Task: estimate the MACE-MPA-0 (machine-learned potential) result for Nb4CN3 in P-3m1.
Answer: average volume per atom 11 Å³/atom

Task: estimate the SevenNet-l3i5 (machine-learned potential) result for rutile ruthenium oxide.
Answer: average volume per atom 11 Å³/atom
Measurements on RuO2 (P42/mnm) find a volume of 10.46 Å³/atom (diffraction).